Task: estimate the RPBE result for CrNbO4 (Cmmm).
Answer: atomic volume 11.2 Å^3/atom

Task: estimate the PBEsol+D3(BJ) result for Na2LiS3 (Amm2).
Answer: atomic volume 18.9 Å^3/atom

Task: estimate the PBEsol result for Sr2AlTaO6 (C2/m).
Answer: atomic volume 11.8 Å^3/atom

Q: What does PBE give for CsLaAl2Ge2 (Pmm2)?
A: The atomic volume is 27.9 Å^3/atom.

Q: What does PBEsol give for Pb2SSe (#166) (under an applied pressure of 4.5 GPa)?
A: The atomic volume is 25.2 Å^3/atom.

In the lab, Ta (Im-3m) shows a volume of 18.01 Å³/atom (diffraction).
Q: What does PBEsol give for body-centered cubic Ta?
A: The atomic volume is 17.7 Å^3/atom.

Task: estimate the PET-OMat-S (machine-learned potential) result for Sc2AlGaO6 (#8) (+2.4% (010) biaxial strain).
Answer: atomic volume 11.7 Å^3/atom

Task: estimate the MACE-MPA-0 (machine-learned potential) result for WFeCo3Cu3 (#115).
Answer: atomic volume 11.8 Å^3/atom

Task: estimate the Tersoff (force field) result for SiGe (#156) (+2% (10-10) biaxial strain).
Answer: atomic volume 21.9 Å^3/atom

Q: What does PBE give for Fe3Co2Mn (#123) (-3% (001) biaxial strain)?
A: The atomic volume is 11.1 Å^3/atom.

Q: What does PET-MAD-S 1.6 (machine-learned potential) give for Hf3ZrO8 (#115)?
A: The atomic volume is 11.2 Å^3/atom.

Task: estimate the PBEsol result for TiNbC2 (#123) (+4.5% (001) biaxial strain).
Answer: atomic volume 11.3 Å^3/atom

Q: What does AM05 give for ZrW2VSi4 (#6)?
A: The atomic volume is 14.5 Å^3/atom.

Experiment gives Al (Fm-3m) a volume of 16.41 Å³/atom (diffraction).
Task: estimate the PBEsol result for dhcp Al (P63/mmc symmetry prior to optimization).
Answer: atomic volume 16.2 Å^3/atom

Task: estimate the PBE result for Mn6Ga2CN (#123) (uniaxial strain ε = -0.75% along [001]).
Answer: atomic volume 10.8 Å^3/atom

Task: estimate the MACE-MPA-0 (machine-learned potential) result for MgCd2ZnO4 (#6) (-1.6% (100) biaxial strain).
Answer: atomic volume 14.2 Å^3/atom